DFT results

Task: estimate the GAM result for a (11-20) slab of Hf3TiBi2P2 (space group P3m1) (slab thickness = 5.6 Å) (remark: doubtful).
Answer: near-Fermi-level density of states (DOS, window half-width ≈ 0.2 eV) 0.408 states/eV per atom

Q: What does PBEsol give for Br substituting for I (site 2 of 2) in a sheet of Bi2SSeI2 (1 in 12) (remark: doubtful)?
A: The IP is 6.06 eV.

Q: What does r2SCAN give for a gallium-on-cadmium substitution in wurtzite CdSe (site fraction 1/18) (remark: doubtful: the k-mesh, or the interpolation on it, may be too coarse)?
A: The doped-site bond distance d_avg, averaged over the 4 nearest neighbours is 2.534 Å.

Task: estimate the PET-OMat-S (machine-learned potential) result for Ti substituting for Mn (site 1 of 3) in MnGa (space group R-3m) (1 in 13).
Answer: substitution energy E_sub -0.36 eV

Q: What does HSE06 give for ordered GeSe0.75S0.25 (space group Cm) (remark: doubtful: it includes the strain energy of another functional's geometry)?
A: The energy of mixing ΔE_mix (reference states: GeS and GeSe, both in space group P3m1) is 3.545 meV atom⁻¹.

Task: estimate the PBEsol result for a thin (10-10)-oriented layer of Ca2MgIn6 (~11 Å thick, indexed on the ordered crystal's axes, outermost In replaced by Tl).
Answer: calculated bandgap 0.00 eV

Q: What does vdW-DF3-opt2 give for the (101) surface of Ba2La4As3N2 (space group I4/mmm) (14.3 Å film)?
A: The calculated bandgap is 0.00 eV.

Q: What does PBEsol give for BaBi2O6 (space group Fddd) (remark: without LO-TO splitting)?
A: The highest optical phonon frequency at Γ is 572 cm^-1.

Task: estimate the r²SCAN+SOC result for Ca3W2N6 (space group I4/mmm).
Answer: calculated bandgap 0.00 eV

Q: What does vdW-DF3-opt2 give for rock-salt CuO?
A: The Poisson's ratio from the Hill-averaged bulk and shear moduli is 0.412, the polycrystalline longitudinal sound velocity is 5.893 km/s, the vt (polycrystal) is 2.276 km/s and the Debye temperature derived from elastic moduli is 365.4 K.
Measurements on CuO (C2/c) find a Poisson's ratio of 0.31 (polycrystal, measured elastic data extrapolated to full density) and a Debye temperature of 390 K (calorimetric, low-temperature heat capacity).

Q: What does PBEsol give for Zn2Hg3Se2Te3 (space group Cm)?
A: The energy of mixing ΔE_mix (reference states: Zn5Se2Te3 and Hg5Se2Te3, both in space group Imm2) is 6.655 meV atom⁻¹.

Q: What does PBEsol give for the (100) surface of Ca3Rh (space group Pnma) (7.6 Å film)?
A: The electron work function is 2.70 eV.

Q: What does vdW-DF2 give for a (11-20) slab of Ti4InSiC2 (space group P-6m2) (slab thickness = 4.6 Å) (remark: doubtful: it includes the strain energy of another functional's geometry)?
A: The specific surface energy is 1.86 J/m2.

Q: What does PBEsol give for a neutral magnesium vacancy defect (site 5 of 5) in Mg14InBi (space group P4/mmm) (32-atom supercell, elemental reference states)?
A: The defect formation enthalpy ΔHf is 0.66 eV.

Task: estimate the PBEsol+D3 result for a (100) slab of ordered Cd0.6Hg0.4Te (space group Imm2) (slab thickness = 6.9 Å).
Answer: IP 5.17 eV

Q: What does vdW-DF-cx give for Pb2CdSTe2 (space group P-3m1)?
A: The average electron effective mass is 0.19 m_e.

Q: What does PBE0 give for Gd2Si2O7 (space group C2/m)?
A: The calculated width of the largest electronic gap close to EF is 7.098 eV, the calculated E_LUMO − E_HOMO is 7.098 eV and the largest local spin magnetic moment μ_spin is 6.928 μ_B.

Task: estimate the rVV10 result for Sn2PtS5Se (space group Cm).
Answer: V/N 22.7 Å³ per atom

Task: estimate the PBEsol result for a neutral lanthanum vacancy defect (13-fold site) in La4Ni3Sb8 (space group P-4m2) (30-atom supercell, elemental reference states).
Answer: defect formation enthalpy ΔHf 4.28 eV

Task: estimate the PBEsol result for FeMn2Co3Pt4 (space group Amm2) (remark: doubtful: the cell and its end members may not have kept one structure).
Answer: energy of mixing ΔE_mix (reference states: FeCo5Pt4 and FeMn5Pt4, both in space group Amm2) -1.089 meV atom⁻¹

Q: What does r2SCAN give for a (101) slab of MgZrN2 (space group I41/amd) (slab thickness = 16.0 Å)?
A: The calculated bandgap is 1.41 eV.

Task: estimate the r2SCAN result for a neutral Sn vacancy in Ni2SnSb (space group P-6m2) (32-atom cell, from the pure elements).
Answer: defect formation enthalpy ΔHf 2.50 eV

Q: What does r2SCAN give for an indium-on-germanium substitution (4-fold site) in Sc2Ni4GaGe3 (space group P-4m2) (site fraction 1/12)?
A: The lattice constant a is 3.874 Å, the c-axis length is 9.941 Å, the doped-site bond distance d_avg, averaged over the 4 nearest neighbours is 2.525 Å and the relative change in volume per atom is 1.331 %.

Q: What does r2SCAN give for a thin (100)-oriented layer of BaPdSn3 (thickness ≈ 10 Å, Ni substituted for the outermost Pd)?
A: The calculated bandgap is 0.00 eV.